Computed values

Ca2Zn3Ga4Si in C222, orthorhombic; r2SCAN; a-axis lattice constant 5.815 Å; cell parameter along the b axis 5.822 Å; unit cell dimension c 10.99 Å
ZrIr5P in P4/mmm, tetragonal, Nb_Zr center, 1 in 4; r2SCAN; a-axis lattice constant 3.948 Å; unit cell dimension c 6.700 Å; average nearest-neighbor distance at the 12-coordinate dopant site 2.759 Å; ΔV/V (per-atom volumes) -0.668 %
Rb3LaCl6 in R-3, rhombohedral; HSE06; a-axis lattice constant 8.240 Å; unit cell dimension c 19.92 Å
Hf2N2O in I4/mmm, tetragonal; r2SCAN; a-axis lattice constant 3.980 Å; unit cell dimension c 10.82 Å
Fe2Si in P-3m1, Pb substituting for Si, 1 in 12; r2SCAN (remark: doubtful); a-axis lattice constant 3.992 Å; unit cell dimension c 4.970 Å; average nearest-neighbor distance at the 8-coordinate dopant site 2.625 Å; ΔV/V (per-atom volumes) 7.751 %
Sc3Ni7P4 in C2/m, monoclinic, Pt_Ni center (site 2 of 4), 1 in 14; r2SCAN; a-axis lattice constant 13.95 Å; cell parameter along the b axis 3.676 Å; unit cell dimension c 8.602 Å; average nearest-neighbor distance at the 3-coordinate dopant site 2.421 Å; ΔV/V (per-atom volumes) 1.706 %
Hf4PdGa in P4/mcc, tetragonal, Ni_Pd center, 1 in 4; r2SCAN; a-axis lattice constant 6.625 Å; unit cell dimension c 5.294 Å; average nearest-neighbor distance at the 10-coordinate dopant site 2.741 Å; ΔV/V (per-atom volumes) -1.079 %
Al6Ge5 in R-3c, rhombohedral, Co_Al center, 1 in 24; r2SCAN; a-axis lattice constant 11.38 Å; unit cell dimension c 11.65 Å; average nearest-neighbor distance at the 5-coordinate dopant site 2.422 Å; ΔV/V (per-atom volumes) -1.177 %
MoSSe in P3m1, trigonal, Cr_Mo center (next to 3 S and 3 Se), 1 in 12; r2SCAN+D3(BJ); a-axis lattice constant 3.228 Å; unit cell dimension c 18.92 Å; average nearest-neighbor distance at the 6-coordinate dopant site 2.387 Å; ΔV/V (per-atom volumes) -0.700 %
MoN in P3m1, trigonal, Zn_Mo center, 1 in 18; r2SCAN; a-axis lattice constant 2.862 Å; unit cell dimension c 2.839 Å; average nearest-neighbor distance at the 6-coordinate dopant site 2.236 Å; ΔV/V (per-atom volumes) -0.067 %
Ba3ScTi2O9 in P-3m1; PBEsol; a-axis lattice constant 5.698 Å; unit cell dimension c 6.985 Å
Ca2Ir2GaSi in P4mm, tetragonal, Y_Ca center (8-fold site), 1 in 8; r2SCAN; a-axis lattice constant 4.194 Å; unit cell dimension c 6.903 Å; average nearest-neighbor distance at the 8-coordinate dopant site 3.026 Å; ΔV/V (per-atom volumes) -0.613 %
W3MoS2Te6 in Pmm2, orthorhombic, Nb_W center (site 3 of 3), 1 in 6; r2SCAN+rVV10; a-axis lattice constant 3.449 Å; cell parameter along the b axis 14.04 Å; unit cell dimension c 5.991 Å; average nearest-neighbor distance at the 6-coordinate dopant site 2.769 Å; ΔV/V (per-atom volumes) 1.203 %
SrCuW2O8 in P-1, triclinic, La_Sr center, 1 in 4; r2SCAN; a-axis lattice constant 4.885 Å; cell parameter along the b axis 6.025 Å; unit cell dimension c 6.438 Å; average nearest-neighbor distance at the 6-coordinate dopant site 2.453 Å; ΔV/V (per-atom volumes) -0.134 %
YZr3Cu2 in P4mm, tetragonal; r2SCAN; a-axis lattice constant 3.268 Å; unit cell dimension c 11.49 Å; mass per unit volume 6.628 g/cm^3; average nearest-neighbor distance 2.870 Å; mean Y–neighbor distance (13 nearest neighbors) 3.265 Å
GaAlB2P4 in Cm; r2SCAN; a-axis lattice constant 11.61 Å; cell parameter along the b axis 3.498 Å; unit cell dimension c 6.250 Å; mass per unit volume 3.210 g/cm^3; average nearest-neighbor distance 2.078 Å; lattice angle β of the conventional cell 99.03 degrees
Ga2Al3AsSb4 in P1, triclinic, Mg_Al center (site 2 of 3), 1 in 12; r2SCAN; a-axis lattice constant 4.282 Å; cell parameter along the b axis 6.082 Å; unit cell dimension c 11.39 Å; average nearest-neighbor distance at the 4-coordinate dopant site 2.710 Å; ΔV/V (per-atom volumes) 0.579 %
InGa3Te2S2 in Cm; HSE06+D3; a-axis lattice constant 6.733 Å; cell parameter along the b axis 3.892 Å; unit cell dimension c 16.67 Å; mass per unit volume 4.890 g/cm^3; average nearest-neighbor distance 2.517 Å; mean Ga–neighbor distance (4 nearest neighbors) 2.493 Å
Mn3Ge in P63/mmc, hexagonal; PBEsol; a-axis lattice constant 5.084 Å; unit cell dimension c 4.104 Å [experiment: a = 5.36, c = 4.32 Å (hexagonal DO19)]
Zr3Pt2AuAl3 in P31m, trigonal; r2SCAN; a-axis lattice constant 6.835 Å; unit cell dimension c 4.012 Å
Hg3Zn2Te5 in Cm, monoclinic, Bi_Te center (site 4 of 5), 1 in 15; r2SCAN; a-axis lattice constant 7.814 Å; cell parameter along the b axis 4.516 Å; unit cell dimension c 18.68 Å; average nearest-neighbor distance at the 4-coordinate dopant site 2.722 Å; ΔV/V (per-atom volumes) 0.076 %
BaOsO3 in Pm-3m; r2SCAN; a-axis lattice constant 4.028 Å [experiment: a = 4.026 Å (polycrystal)]
Ca2Cu4SiGe in P-3m1, trigonal, Li_Cu center (next to 3 Cu and 3 Si), 1 in 16; r2SCAN; a-axis lattice constant 4.120 Å; unit cell dimension c 9.879 Å; average nearest-neighbor distance at the 6-coordinate dopant site 2.523 Å; ΔV/V (per-atom volumes) 0.446 %
Sc6Al2N in Fm-3m, cubic; r2SCAN; a-axis lattice constant 8.865 Å
hexagonal Co3N, H_N center, 1 in 6; PBEsol; a-axis lattice constant 4.448 Å; unit cell dimension c 4.254 Å; average nearest-neighbor distance at the 6-coordinate dopant site 1.794 Å; ΔV/V (per-atom volumes) -1.220 %
LaSbP2 in Cm, Ba substituting for La, 1 in 9; r2SCAN; a-axis lattice constant 11.48 Å; cell parameter along the b axis 3.982 Å; unit cell dimension c 4.409 Å; average nearest-neighbor distance at the 9-coordinate dopant site 3.277 Å; ΔV/V (per-atom volumes) 1.690 %
CaMgCu in P21/c, Sn substituting for Mg, 1 in 8; r2SCAN; a-axis lattice constant 6.481 Å; cell parameter along the b axis 5.701 Å; unit cell dimension c 7.929 Å; average nearest-neighbor distance at the 3-coordinate dopant site 2.762 Å; ΔV/V (per-atom volumes) -0.820 %
HfO2 in P42/nmc, tetragonal, vanadium dopant on a Hf site, 6.25% V; HSE06; a-axis lattice constant 3.571 Å; unit cell dimension c 5.228 Å; average nearest-neighbor distance at the 4-coordinate dopant site 1.813 Å; ΔV/V (per-atom volumes) 0.538 %
scheelite-type SmVO4; PBEsol; a-axis lattice constant 5.080 Å; unit cell dimension c 11.34 Å; mass per unit volume 6.023 g/cm^3; average nearest-neighbor distance 1.836 Å; separation of the closest pair of atoms 1.722 Å [experiment: a = 5.109 Å (powder, X-ray diffraction)]
CdHgSe2 in P1, Al substituting for Hg (site 1 of 2), 1 in 8; r2SCAN; a-axis lattice constant 4.356 Å; cell parameter along the b axis 7.518 Å; unit cell dimension c 7.535 Å; average nearest-neighbor distance at the 4-coordinate dopant site 2.429 Å; ΔV/V (per-atom volumes) -0.490 %
Ge3Si in Pmma, orthorhombic, Sb_Ge center (site 1 of 3), 1 in 24; r2SCAN; a-axis lattice constant 3.974 Å; cell parameter along the b axis 4.000 Å; unit cell dimension c 11.28 Å; average nearest-neighbor distance at the 4-coordinate dopant site 2.629 Å; ΔV/V (per-atom volumes) 1.635 %
Hf2Ge in I4/mcm, tetragonal, Au_Ge center, 1 in 8; PBEsol; a-axis lattice constant 6.570 Å; unit cell dimension c 5.277 Å; average nearest-neighbor distance at the 10-coordinate dopant site 2.800 Å; ΔV/V (per-atom volumes) 1.086 %